Calculations on ZnAlSbS (R3m, #160) with r²SCAN yield a calculated band gap of 0.2 eV.
Calculations on ε-indium(II) selenide (P-6m2, #187) (shear strain of +2.25% between the [1-100] and [0001] directions) with HSE06+D3 yield a calculated band gap of 1.2 eV. Experiment gives unstrained InSe (P-6m2) a band gap of 1.31 eV (4 K, near-band-edge photoluminescence peak).